[PBEsol] Li2Be2PSb [#99]: heat of formation = -0.4 eV per atom
[PET-OMat-S (machine-learned potential)] BaSb2O6 [P-31m]: volume = 16 Å^3/atom; vs lab value: volume 15.59 Å³/atom (294 K, diffraction)